zinc-blende InP (F-43m) by PBEsol (remark: without LO-TO splitting) => highest optical phonon frequency at Γ 296 cm-1 [measured: highest zone-centre phonon 305 cm⁻¹ (zinc blende, single crystal, 300 K, Raman scattering)]